DFT-HSE06 gives monoclinic Y₂C₃N₆ [C2/m] a lowest photon energy hν with α ≥ 10 μm⁻¹ of 4.915 eV, a R at 589 nm of 12.86 %, a refractive index at a wavelength of 589 nm of 2.118, an imaginary part of the refractive index at 589 nm of 0.000, a refractive index at a wavelength of 193 nm of 2.457 and an imaginary part of the refractive index at 193 nm of 1.053.
DFT-r2SCAN gives monoclinic CeCs₂I₅Br [Cm] a cell parameter a of 14.40 Å, a b lattice parameter of 8.435 Å, a c-axis length of 6.919 Å, a mass density of 4.431 g/cm³, a mean NN distance of 3.184 Å and a conventional-cell β of 92.12 °.
rSCAN gives trigonal SnAlTi₆ [P3̄m1] (superlattice period 2 + 2) a DOS near EF (about ±0.4 eV) of 0.984 states/eV per atom.
DFT-PBEsol gives orthorhombic VTiB₂ [Amm2] (superlattice period 3 + 3) a formation energy per atom of -0.86 eV atom⁻¹.
MACE-MPA-0 (machine-learned potential) predicts that tetragonal Li₂SrO₂ [I4₁/amd] has a mean atomic volume of 14.1 Å³/atom.
DFT-r2SCAN predicts that orthorhombic PtGeO [Pca2₁] (remark: doubtful) has a hole effective mass (harmonic mean over directions) of 1.597 m0.
PET-MAD-S 1.6 (machine-learned potential) gives monoclinic BaN₂ [C2/c] a mean atomic volume of 18.1 Å³/atom. In experiments on it, the volume is 18.37 Å³/atom (295 K, diffraction).
DFT-HSE06 predicts that orthorhombic Al₄N₂PAs [Amm2] has a DOS near EF (about ±0.4 eV) of 0.061 states/eV per atom.
DFT-PBEsol gives TaZn3 [P-6m2] a mean atomic volume of 15.2 Å³/atom.
SevenNet-0 (machine-learned potential) gives orthorhombic GaAlFe₂Cr₄ [Pmmn] (superlattice period 2 + 2) a mean atomic volume of 11.7 Å³/atom.
SOGGA predicts that tetragonal RhCoZr₄ [P4/nmm] (superlattice period 2 + 2) has a DOS near EF (about ±0.4 eV) of 1.019 states/eV per atom, a spin polarisation of the electronic states near the Fermi level of -5.05 % and a highest spin magnetic moment among all atomic sites of 0.800 μB.
DFT (LDA) predicts that tetragonal Ir₃Hf₂ [I4/mmm] (remark: doubtful: it includes the strain energy of another functional's geometry) has a formation energy per atom of -0.71 eV atom⁻¹.